DFT results

1. rhombohedral Ti2HfTa2Si5 (space group R3m): r2SCAN+D3(BJ)-ATM atomic volume 17.0 Å³/atom
2. Sb2AsPO10 (space group C2): PET-OMAD-S (machine-learned potential) atomic volume 13.1 Å³/atom
3. Ga7P2As5 (space group R3m): PET-OMat-S (machine-learned potential) atomic volume 22.9 Å³/atom
4. orthorhombic Zn4S2SeTe (space group Pmm2), (010) biaxial strain, ε = -2%: GGA-PBEsol atomic volume 21.5 Å³/atom
5. rhombohedral ordered MgS0.5Se0.5 (space group R-3m), (11-20) biaxial strain, ε = +1.2%: PBEsol+D3(BJ) atomic volume 18.7 Å³/atom
6. wurtzite AlP (space group P63mc): DFT-LDA atomic volume 20.0 Å³/atom
7. TiWO4 (space group Cmmm), -1.2% biaxial strain in the (001) plane: GGA-PBE atomic volume 10.9 Å³/atom
8. monoclinic ordered W0.875Mo0.125 (space group C2/m), (001) biaxial strain, ε = -2.4%: PET-OMAD-S (machine-learned potential) atomic volume 15.3 Å³/atom
9. CsCl-type SnSb (space group Pm-3m): PET-OMAD-S (machine-learned potential) atomic volume 26.0 Å³/atom [experiment: SnSb (Fm-3m): volume = 28.79 Å³/atom (diffraction)]
10. TaVS5 (space group C2/m): PET-MAD-S 1.6 (machine-learned potential) atomic volume 31.4 Å³/atom
11. BeCe2As2Te (space group P-6m2): GGA-PBEsol atomic volume 30.8 Å³/atom
12. w-BN (space group P63mc), +1.6% biaxial strain in the (10-10) plane: GGA-PBEsol atomic volume 6.1 Å³/atom [experiment: unstrained BN (F-43m): volume = 5.91 Å³/atom (diffraction)]